cinnabar-type CdTe by PET-MAD-S 1.6+D3(BJ) (machine-learned potential) (remark: without LO-TO splitting) -> highest zone-center phonon 166 cm⁻¹; vs measured: CdTe (F-43m): highest zone-centre phonon 141 cm⁻¹ (Raman scattering)